Computed values

Compound, Space group, System, Theory, Result, observed
ordered Na₀.₅Li₀.₅H₂N, Fdd2, -, DFT-PBEsol, lattice constant a 7.352 angstrom; lattice parameter b 8.436 angstrom; c lattice constant 9.330 angstrom; density 1.423 g cm⁻³; mean nearest-neighbor separation 1.336 angstrom; avg. distance from Na to its 15 NNs 2.649 angstrom, -
Nb₂Al, P6₃/mmc, -, DFT-PBEsol, lattice constant a 4.634 angstrom; c lattice constant 5.421 angstrom; density 7.011 g cm⁻³; mean nearest-neighbor separation 2.687 angstrom; minimum distance between any two atoms 2.675 angstrom, Nb2Al (P42/mnm): density = 6.87 g/cm³
Sn3GeO8, P2, "Sb substituting for Sn (site 2 of 3), 1 in 6", DFT-PBEsol, lattice constant a 4.682 angstrom; lattice parameter b 5.687 angstrom; c lattice constant 5.170 angstrom; average distance from the dopant site to its 6 nearest neighbors 2.030 angstrom; volume change per atom 1.876 %, -
ScGaAlN3, P3m1, -, DFT-PBE, lattice constant a 3.284 angstrom; c lattice constant 15.84 angstrom, -
ordered Sn₀.₀₆₂₅Ge₀.₀₆₂₅Si₀.₈₇₅, P4̄2m, "Al incorporated on the Si sublattice (AlSi) (site 1 of 5), 1 of 28 replaced", DFT-PBE, lattice constant a 5.563 angstrom; c lattice constant 11.20 angstrom; average distance from the dopant site to its 4 nearest neighbors 2.464 angstrom; volume change per atom 0.779 %, -
delta3-MoN, -, "F incorporated on the N sublattice (FN) (site 2 of 2), 1 of 16 replaced", DFT-PBEsol, lattice constant a 5.687 angstrom; c lattice constant 5.679 angstrom; average distance from the dopant site to its 6 nearest neighbors 2.344 angstrom; volume change per atom 1.372 %, -
B2 RuAl, -, "Nb incorporated on the Al sublattice (NbAl), with 12.5% niobium", DFT (r2SCAN), lattice constant a 3.007 angstrom; average distance from the dopant site to its 8 nearest neighbors 2.636 angstrom; volume change per atom 2.520 %, -
ZnCdCa, Ima2, -, DFT-PBE, lattice constant a 4.784 angstrom; lattice parameter b 8.013 angstrom; c lattice constant 7.552 angstrom, -
GeBiSbTe₄, P2₁/m, -, rev-vdW-DF2, lattice constant a 7.496 angstrom; lattice parameter b 4.325 angstrom; c lattice constant 13.99 angstrom; density 6.801 g cm⁻³; mean nearest-neighbor separation 2.995 angstrom; conventional unit-cell parameter β 100.2 °, -
CuAl7, P2/m, -, DFT-PBEsol, lattice constant a 4.850 angstrom; lattice parameter b 2.840 angstrom; c lattice constant 9.139 angstrom, -
BiSb, P2₁/m, -, DFT-PBE, lattice constant a 4.763 angstrom; lattice parameter b 4.479 angstrom; c lattice constant 6.534 angstrom; density 7.906 g cm⁻³; mean nearest-neighbor separation 2.994 angstrom; conventional unit-cell parameter β 94.67 °, "BiSb (R-3m): density = 8.392 g/cm³ (284.15 K, specific gravity of Bi-Sb alloy)"
ordered Ta₀.₅Nb₀.₅N, P6̄m2, "W incorporated on the Nb sublattice (WNb) (site 1 of 2), 1 of 12 replaced", DFT-PBEsol, lattice constant a 2.928 angstrom; c lattice constant 17.16 angstrom; average distance from the dopant site to its 6 nearest neighbors 2.188 angstrom; volume change per atom -0.300 %, -
ordered Mg₀.₅Zn₀.₅O, Cm, -, DFT-PBEsol, lattice constant a 11.70 angstrom; lattice parameter b 3.268 angstrom; c lattice constant 5.610 angstrom; density 4.271 g cm⁻³; mean nearest-neighbor separation 1.967 angstrom; conventional unit-cell parameter β 118.1 °, -
hexagonal HfB₂, -, "Pb incorporated on the Hf sublattice (PbHf), with 12.5% lead", DFT-PBEsol, lattice constant a 3.122 angstrom; c lattice constant 3.601 angstrom; average distance from the dopant site to its 12 nearest neighbors 2.635 angstrom; volume change per atom 3.873 %, -
α-MoCl₃, C2/m, "Se incorporated on the Cl sublattice (SeCl) (site 1 of 2), 1 of 24 replaced", rVV10, lattice constant a 6.147 angstrom; lattice parameter b 9.890 angstrom; c lattice constant 6.299 angstrom; average distance from the dopant site to its 2 nearest neighbors 2.409 angstrom; volume change per atom 0.722 %, -
CuAl2-type NiZr₂, -, -, DFT-PBE, lattice constant a 6.494 angstrom; c lattice constant 5.230 angstrom; density 7.263 g cm⁻³; mean nearest-neighbor separation 2.711 angstrom; minimum distance between any two atoms 2.615 angstrom, "a = 6.47, c = 5.24 Å (CuAl2 type, X-ray diffraction), density = 7.234 g/cm³ (single crystal, 293 K)"
ordered Mg₀.₅Zn₀.₅S₀.₅Se₀.₅, P3m1, -, DFT-PBE, lattice constant a 8.067 angstrom; c lattice constant 19.91 angstrom, -
YLa₃O₆, Cm, "N incorporated on the O sublattice (NO) (site 5 of 6), with 16.7% nitrogen", DFT-PBEsol, lattice constant a 13.64 angstrom; lattice parameter b 3.880 angstrom; c lattice constant 6.643 angstrom; average distance from the dopant site to its 4 nearest neighbors 2.347 angstrom; volume change per atom 1.028 %, -
ordered AlAs₀.₅Sb₀.₅, Cm, -, DFT-PBEsol, lattice constant a 5.936 angstrom; lattice parameter b 5.291 angstrom; c lattice constant 5.878 angstrom; density 5.106 g cm⁻³; mean nearest-neighbor separation 2.619 angstrom; conventional unit-cell parameter β 118.0 °, -
NbZrSi₂, R3̄m, -, DFT-PBE, lattice constant a 3.712 angstrom; c lattice constant 18.34 angstrom; density 5.470 g cm⁻³; mean nearest-neighbor separation 2.610 angstrom; minimum distance between any two atoms 2.587 angstrom, -
Al₂Zn₃Si₃N₈, Pm, -, DFT-PBEsol, lattice constant a 5.438 angstrom; lattice parameter b 3.046 angstrom; c lattice constant 10.01 angstrom; density 4.476 g cm⁻³; mean nearest-neighbor separation 1.806 angstrom; conventional unit-cell parameter β 92.38 °, -
emplectite BiCuS₂, -, -, DFT-PBEsol, lattice constant a 6.166 angstrom; lattice parameter b 3.886 angstrom; c lattice constant 14.21 angstrom; density 6.569 g cm⁻³; mean nearest-neighbor separation 2.357 angstrom; minimum distance between any two atoms 2.267 angstrom, "a = 6.141, b = 3.919, c = 14.524 Å (diffraction, on the paper's own axes), density = 6.38 g/cm³ (emplectite)"
V3B4, Immm, -, DFT-PBEsol, lattice constant a 2.965 angstrom; lattice parameter b 3.015 angstrom; c lattice constant 13.14 angstrom; density 5.541 g cm⁻³; mean nearest-neighbor separation 1.949 angstrom; minimum distance between any two atoms 1.725 angstrom, "a = 2.986, b = 3.03, c = 13.18 Å (diffraction, on the paper's own axes), density = 5.427 g/cm³ (X-ray density)"
ordered W₀.₅Mo₀.₅Al₅, P312, -, DFT-PBEsol, lattice constant a 4.877 angstrom; c lattice constant 8.827 angstrom, -